Calculated properties

AgNi3Ca2As4 (P-4m2, tetragonal) was studied in r2SCAN, where its computed E_g equals 0.0 eV.

GaPdSc2 (Fm-3m, cubic) was studied in r2SCAN, where its plasma frequency equals 5.40 eV, its r.m.s. Fermi speed equals 5.96 ×10⁵ m/s and its product of electrical resistivity ρ and carrier mean free path λ equals 10.4 ×10⁻¹⁶ Ω m².

SnLaF5 (C2/c, monoclinic) was studied in r2SCAN, where its band gap pressure coefficient equals 70.5 meV/GPa, its computed change in band gap per unit volumetric strain equals -0.74 eV, its computed volume deformation potential of the minimum direct band gap equals -1.00 eV and its K equals 10.4 GPa.

Within r2SCAN+rVV10, Y4RuTe3 (Cmmm) is found to have a nearest-neighbour Y–Ru distance of 2.61 Å and a nearest-neighbour Y–Te distance of 3.06 Å.

Within r2SCAN+rVV10, C9H16B9CoP2 (P-1, triclinic) is found to have a nearest-neighbour C–H distance of 1.08 Å, a nearest-neighbour B–H distance of 1.19 Å, a nearest-neighbour C–C distance of 1.37 Å, a nearest-neighbour B–P distance of 2.00 Å and a nearest-neighbour Co–C distance of 2.02 Å.

Within r2SCAN+U, UK3F7 (I41/a, tetragonal) is found to have a cell volume per atom of 17 Å³ per atom. Measurements on it find a volume of 17.72 Å³/atom (diffraction).

Al3VNb12 (Pmmm, orthorhombic) was studied in r2SCAN, where its partial DOS of Nb 4d states at E_F per eV and Nb atom equals 1.11, its partial DOS of V 3d states at E_F per eV and V atom equals 0.94 and its partial DOS of Al 3p states at E_F per eV and Al atom equals 0.29.

Zn3PdCa3 (C2/m, monoclinic) was studied in r2SCAN, where its hyperbolic bandwidth equals 0.00 eV and its interband ε_2 averaged over 800–2500 nm equals 36.

Within r2SCAN, CsClF4 (I4/mcm, tetragonal) is found to have an energy above the hull (EAH) of 15 meV per atom, a cohesive energy E_c of 2.46 eV atom⁻¹ and a mass density of 3.14 g cm⁻³.

Within r2SCAN+rVV10, Sb4Te2Se (R-3m, rhombohedral) is found to have an absorptive part of the interband relative permittivity at 0.5 eV of 19, an absorptive part of the interband relative permittivity at 0.75 eV of 19, an absorptive part of the interband relative permittivity at 1 eV of 21, an absorptive part of the interband relative permittivity at 1.25 eV of 25, an absorptive part of the interband relative permittivity at 1.5 eV of 38 and an absorptive part of the interband relative permittivity at 2 eV of 44.

Zn5OsSc6 (Cmmm, orthorhombic) was studied in r2SCAN, where its formation enthalpy equals -0.5 eV atom⁻¹.

PaHoBa2O6 (Fm-3m, cubic) was studied in r2SCAN, where its E(VB) − E(VB−1) equals 0.00 eV.

Al2InSc2 (Cmmm, orthorhombic) was studied in r2SCAN, where its elastic constant C11 equals 155 GPa, its elastic constant C12 equals 54.0 GPa, its elastic constant C13 equals 53.0 GPa, its elastic constant C22 equals 144 GPa, its elastic constant C23 equals 50.6 GPa and its elastic constant C33 equals 126 GPa.

Within r2SCAN, Ti3Ge (I-4) is found to have an elastic constant C16 of 15.8 GPa.

Cu2YCa (P4/mmm, tetragonal) was studied in r2SCAN, where its cell volume per atom equals 22 Å³ per atom.

Bi4Cd2YbSr (I4mm, tetragonal) was studied in r2SCAN+rVV10, where its absorption cross section per particle volume (C_abs/V) for a small sphere immersed in water, 400 to 700 nm equals 11 μm²/μm³ and its absorption cross section per particle volume (C_abs/V) for a small sphere immersed in water, 700 to 1350 nm equals 6.8 μm²/μm³.

Within r2SCAN, Al2Ni3Y (P6/mmm, hexagonal) is found to have a lightness in the CIE L*a*b* color space of 73, a CIE a* of 10, a CIELAB b* (+ yellow, − blue) of 3 and a C* value in CIELAB color space of 10.

Nb2CoCa3O9 (P21/c, monoclinic) was studied in HSE06, where its computed minimum direct band gap equals 3.77 eV.

Ru4CrTa5 (P4/mmm, tetragonal) was studied in r2SCAN, where its plasma frequency equals 3.99 eV, its r.m.s. Fermi speed equals 4.92 ×10⁵ m/s, its product of electrical resistivity ρ and carrier mean free path λ equals 16.8 ×10⁻¹⁶ Ω m², its lowest Drude plasma frequency equals 2.59 eV, its ω_p,max equals 4.53 eV and its resistivity scaling figure of merit ρλ for the best axis equals 13.2 ×10⁻¹⁶ Ω m².

Within r2SCAN+rVV10, SrLaAsTe (R3m) is found to have an electron occupation of the 5d subshell per lanthanum atom of 1.9, an electron occupation of the 4f subshell per lanthanum atom of 0.2, a mean energy of the filled lanthanum 4f states measured from the valence band edge of -0.85 eV, an electron occupation of the 4s subshell per arsenic atom of 1.6, a mean energy of the filled arsenic 4s states measured from the valence band edge of -8.99 eV and an electron occupation of the 4p subshell per arsenic atom of 4.4.

GaBiCl4 (C2/c, monoclinic) was studied in r2SCAN+rVV10, where its mean Bader charge on bismuth atoms equals 1.74 e, its mean Bader charge on gallium atoms equals 0.76 e and its mean Bader charge on chlorine atoms equals -0.62 e.

RhIr5 (Cmmm) was studied in r2SCAN, where its bare Drude plasma energy equals 9.20 eV, its lowest bare plasma energy over all polarisations equals 8.73 eV, its LSPR quality factor −ε′/ε″ (λ = 633 nm) equals 0.63, its solar absorptance at zero transmittance equals 20 %, its fraction of daylight transmitted by a 10-nm-thick film equals 9 % and its hyperbolic bandwidth equals 0.00 eV.

Within HSE06, Lu6SeO12 (R-3, rhombohedral) is found to have a computed minimum direct band gap of 3.73 eV, a computed band gap including spin-orbit coupling of 3.62 eV and a computed SOC-corrected minimum direct gap of 3.70 eV.

Within r2SCAN+rVV10 shifted to the HSE06 gap, C13H13N3O3 (P-1, triclinic) is found to have a refractive index at 589 nm at 41° to the c axis of 1.57, a n(589 nm) at 43° from the b axis of 2.19 and a principal refractive index at 589 nm (30° from a) of 3.29.

Within r2SCAN, CuRh2La2 (Immm, orthorhombic) is found to have an absorptive part of the interband relative permittivity at 3 eV of 19 and an absorptive part of the interband relative permittivity at 5 eV of 8.5.

In2Nb6VCl18 (R-3) was studied in r2SCAN+U, where its mean energy of the filled vanadium 3d states measured from the valence band edge equals -1.27 eV, its electron occupation of the 3p subshell per chlorine atom equals 5.3 and its mean energy of the filled chlorine 3p states measured from the valence band edge equals -4.64 eV.

GaMnLa2O6 (P21/c, monoclinic) was studied in r2SCAN+U, where its average spin moment per Mn atom including induced moments equals 4 μB.

Au3Pd2 (P4/mmm, tetragonal) was studied in r2SCAN, where its DOS at the Fermi level (SOC included) equals 0.40 per eV per atom.

Within r2SCAN shifted to the HSE06 gap, Ra(OH)2·H2O (P21/m, monoclinic) is found to have a n(0) of 1.63, a high-frequency dielectric constant of 2.66, an index of refraction at 589 nm of 1.65, a long-wavelength birefringence of 0.043, a birefringence Δn at 589 nm of 0.046 and a V-number of 60.

Within r2SCAN, PtRh2Mo2 (C2/c, monoclinic) is found to have a plasma frequency of 3.66 eV, a r.m.s. Fermi speed of 3.04 ×10⁵ m/s, a product of electrical resistivity ρ and carrier mean free path λ of 12.4 ×10⁻¹⁶ Ω m², a lowest Drude plasma frequency of 3.33 eV, an ω_p,max of 3.91 eV and a resistivity scaling figure of merit ρλ for the best axis of 10.8 ×10⁻¹⁶ Ω m².

Within r2SCAN, Be2Ru (P63/mmc, hexagonal) is found to have an absorptive part of the interband relative permittivity at 3 eV of 16 and an absorptive part of the interband relative permittivity at 5 eV of 6.2.

Within r2SCAN, PdNi3LaB (P6/mmm, hexagonal) is found to have a spectral position of the reflectivity minimum of 700 nm and a reflectivity at the bottom of the spectral dip of 51 %.